Calculated properties

At the AM05 level, MgAl2GeN4 (space group I-42m) ((100) plane strained biaxially by -1.5%) shows a calculated E_g (direct) of 3.328 eV.

According to TM, HfCu2 (space group P6/mmm) has an electronic density of states near the Fermi level (within about 0.2 eV) of 0.477 states/eV per atom and an average electron speed at the Fermi level of 4.517 10⁵ m/s.

According to WC, KCuS (space group Cmcm) has an E_f of -0.77 eV atom⁻¹.

At the SevenNet-0 (machine-learned potential) level, Ti2NbPd (space group Fm-3m) (remark: without LO-TO splitting) shows a highest Γ-point phonon frequency of 126 cm⁻¹.

At the HSE level, SrCuSeF (space group P4/nmm) (uniaxially strained by +2% along [110]) (remark: without LO-TO splitting) shows a highest Γ-point phonon frequency of 300 cm⁻¹.

According to HSE, ScZr2Al (space group P4/mmm) (remark: without LO-TO splitting) has a highest Γ-point phonon frequency of 245 cm⁻¹.

At the HSE06+BSE level, HfNF (space group R-3m) shows a binding energy of the first direct exciton of 0.550 eV and a refractive index at 589 nm including excitonic effects of 2.346.

At the r²SCAN level, Au3In (space group Pm-3m) shows a stiffness matrix element C44 of 16.87 GPa, a Hill-averaged Poisson ratio of 0.446, a polycrystalline longitudinal elastic wave velocity v_l of 3.050 km s⁻¹, a transverse sound velocity v_t of the polycrystalline aggregate of 0.952 km s⁻¹ and a Debye temperature from elastic constants of 122.2 K.

According to MS-PBEl, La2RhAu (space group R3m) has an electronic density of states near the Fermi level (within about 0.2 eV) of 0.568 states/eV per atom and an average electron speed at the Fermi level of 3.290 10⁵ m/s.

At the LDA level, CuAgZnTiS4 (space group I-4) shows a CBM effective mass of 1.28 m_0.

At the GGA-PBEsol level, PtPdNi2Si2 (space group P4mm) shows an atomic volume of 12.5 A^3/atom.

At the SevenNet-l3i5+D3(BJ) (machine-learned potential) level, InBN2 (space group P-4m2) (uniaxially strained by -1.5% along [001]) shows an energy relative to the unstrained structure of 1.847 meV per atom and a uniaxial stress (tension positive) of -3.836 GPa.

At the AM05 level, Ca2AuO2Br (space group R-3m) ((0001) plane strained biaxially by -4.5%) shows an energy relative to the unstrained structure of 32.91 meV per atom and a mean in-plane stress (negative in compression) of -6.099 GPa.

At the HSE level, ordered CuGa0.5Al0.5 (space group C2/m) (remark: without LO-TO splitting) shows a highest Γ-point phonon frequency of 280 cm⁻¹.

According to PBEsol+DMFT, Ba2Mn2FeCoP4 (space group C222) (under 9 GPa) has a maximum long-time d-shell magnetic moment in the paramagnetic phase of 0.513 μB, an instantaneous d-shell moment (maximum over sites) of 1.978 μB and a quasiparticle mass enhancement of 1.452.

According to r²SCAN, HgCu4 (space group I4/m) has a lattice parameter a of 6.007 Å, a lattice constant c of 3.689 Å, a calculated density of 11.35 g/cm^3, a mean nearest-neighbour distance of 2.562 Å, a smallest first-neighbour distance of copper of 2.531 Å and a distance from Cu to its farthest first-shell neighbor of 2.766 Å.

At the vdW-DF-cx+U level, TbRu2B2 (space group I4/mmm) shows a magnetization M of 1.22 μB/atom.

At the HSE level, BaLa (space group P-3m1) (with the lattice vectors of BaSr) shows an electronic density of states near the Fermi level (within about 0.2 eV) of 1.583 states/eV per atom.

According to r2SCAN+SOC, CsTlCuAgBr3Cl (space group P1) has an atomic volume of 34.7 A^3/atom.

At the r²SCAN level, Al5P3BiSb (space group R3m) shows an atomic volume of 24.3 A^3/atom.

According to vdW-DF-cx, MnPSe4 (space group P-1) has an electronic density of states near the Fermi level (within about 0.4 eV) of 0.364 states/eV per atom, a spin polarization ratio near the Fermi energy of -26.21 % and a highest spin moment of any atom of 2.485 μB.

According to HSE, ZnO (space group P3m1) has an atomic volume of 11.9 A^3/atom. Experimentally, ZnO (P63mc) has a volume of 11.80 Å³/atom (diffraction).

At the rVV10 level, W2CrSe4Te2 (space group P3m1) (uniaxially strained by -2.4% along [0001]) (remark: not the ground state; doubtful; without LO-TO splitting) shows a highest Γ-point phonon frequency of 327 cm⁻¹.

At the r²SCAN level, K3Bi3Te2SSe3 (space group Cm) shows an average high-frequency dielectric constant of 8.642 and a n_avg (long-wavelength limit, mean over directions) of 2.940.

According to GGA-PBEsol, Mg4Nb2O9 (space group P63/m) (remark: doubtful) has a harmonic average of the effective mass of holes over crystal directions of 1.951 m_0.

According to r2SCAN+D4, Sr2Sb2O7 (space group Imma) (-2.4% biaxial strain in the (001) plane, other dimensions held) has a calculated E_g (direct) of 3.149 eV.

At the GGA-PBEsol level, Pb5S3Te2 (space group C2/m) (remark: doubtful) shows a CBM effective mass of 0.13 m_0.

At the HSE level, MgAu5As (space group P4/mmm) (remark: doubtful) shows an electronic density of states near the Fermi level (within about 0.2 eV) of 0.281 states/eV per atom.

According to GW (G₀W₀@HSE06), B2AsSb (space group P-4m2) (under +3% shear between [100] and [001]) has a calculated bandgap energy of 1.42 eV.

At the MACE-MPA-0+D3(BJ) (machine-learned potential) level, FeO2 (space group P42nm) (+1.6% uniaxial strain along [100]) shows a maximum phonon frequency at Γ (simulation cell) of 476.9 cm⁻¹, an energy relative to the unstrained structure of 0.071 meV per atom and a uniaxial stress (tension positive) of 0.394 GPa.

According to GGA-PBEsol, AuCd (space group R-3m) has a stiffness matrix element C33 of 189.7 GPa, a stiffness matrix element C44 of 27.24 GPa, a Hill-averaged Poisson ratio of 0.418, a polycrystalline longitudinal elastic wave velocity v_l of 3.218 km s⁻¹, a transverse sound velocity v_t of the polycrystalline aggregate of 1.209 km s⁻¹ and a Debye temperature from elastic constants of 155.4 K.

According to r²SCAN, tetragonal TlInTe2 (space group I4/mcm) (at 4.5 GPa) has a minimum optical phonon frequency ω_min at the Γ point (imaginary modes negative) of 33.82 cm⁻¹, a directionally averaged lattice thermal conductivity κ_L at 300 K of 1.215 W/m-K, a lattice thermal conductivity κ_⊥ (normal to c) at 300 K of 0.907 W/m-K, a κ_L,c(300 K) of 1.829 W/m-K and a mean phonon thermal conductivity κ_ph at 300 K, excluding phonon-isotope scattering of 1.221 W/m-K. When TlInTe2 (I4/mcm) at ambient pressure is measured, the thermal conductivity is 0.5 W/(m K) (295 K) and the thermal conductivity is 0.46 W/(m K) (303 K, lattice part).